First-principles data

Crystal	Space group	Theory	Formation energy [eV/atom]	expt.
NaHg	Cmcm	PBEsol	-0.2	formation enthalpy -47.3 kJ/mol (powder, 291 K, calorimetry)
LaSnSbO6	P-31c	HSE06	-2.3	-